## B5PAs2Sb2 (Imm2)
r2SCAN results
volume: 14.9 Å³ per atom

## CdSc2S4 (P-42m)
HSE06 results
volume: 26.7 Å³ per atom

## SrTe (P63/mmc), at 3 GPa
optB88-vdW results
volume: 35.3 Å³ per atom

## tetragonal Ni4Zn3Al (I4/mmm, tetragonal), external pressure of 2.5 GPa
HSE06 results
volume: 11.6 Å³ per atom

## trigonal Bi2O2S (P-3m1, trigonal), (0001)-plane biaxial strain: +2%
SOGGA11 results
volume: 18.6 Å³ per atom

## cubic In3TaS4 (I-43m, cubic)
r2SCAN results
volume: 27.9 Å³ per atom

## AgBiOTe (Cmme), at 1.5 GPa
MACE-MPA-0 (machine-learned potential) results
volume: 22.0 Å³ per atom

## orthorhombic Al5Ge (Cmmm, orthorhombic)
r2SCAN results
volume: 16.2 Å³ per atom

## rhombohedral Ca3N2 (R-3c, rhombohedral)
MS1 results
volume: 18.7 Å³ per atom

## tetragonal NbAu2Ag (P4/mmm, tetragonal)
PBEsol results
volume: 16.9 Å³ per atom

## trigonal B2Al4AsSb5 (P3m1, trigonal)
vdW-DF3-opt1 results
volume: 24.5 Å³ per atom

## Li2AgAsS4 (I-42m)
PBEsol results
volume: 20.3 Å³ per atom

## tetragonal Sr2LaAgF8 (I4/mmm, tetragonal)
r2SCAN results
volume: 16.1 Å³ per atom

## orthorhombic InGa2AlAs4 (Pmm2, orthorhombic), (001)-plane biaxial strain: -0.8%
r2SCAN results
volume: 23.9 Å³ per atom

## hexagonal Ti3Zr (P-6m2, hexagonal)
r2SCAN results
volume: 18.8 Å³ per atom

## Hf2N2S (P-3m1), at 8 GPa
PBEsol results
volume: 13.3 Å³ per atom

## rhombohedral KMgZnBO3Br2 (R3, rhombohedral)
MS1 results
volume: 23.3 Å³ per atom

## monoclinic CsKCdO2 (C2/m, monoclinic)
MACE-MPA-0 (machine-learned potential) results
volume: 23.0 Å³ per atom

## tetragonal ScAuAg2 (I4/mmm, tetragonal)
PBEsol results
volume: 17.4 Å³ per atom

## tetragonal CsAgC2 (P4/mmm, tetragonal)
SevenNet-l3i5 (machine-learned potential) results
volume: 31.5 Å³ per atom

## trigonal In3GaAl2Sb6 (P3m1, trigonal)
PBEsol results
volume: 31.7 Å³ per atom

## tetragonal Tl2HgSiSe4 (I-42m, tetragonal)
rev-vdW-DF2 results
volume: 32.7 Å³ per atom

## monoclinic WMo2STe3Se2 (Cm, monoclinic)
r²SCAN+rVV10+SOC results
volume: 23.3 Å³ per atom

## α-SnS (Pnma, orthorhombic), (001)-plane biaxial strain: -1.5%
SCAN+rVV10 results
volume: 24.6 Å³ per atom
expt.: unstrained SnS (Pnma): volume 24.54 Å³/atom (diffraction)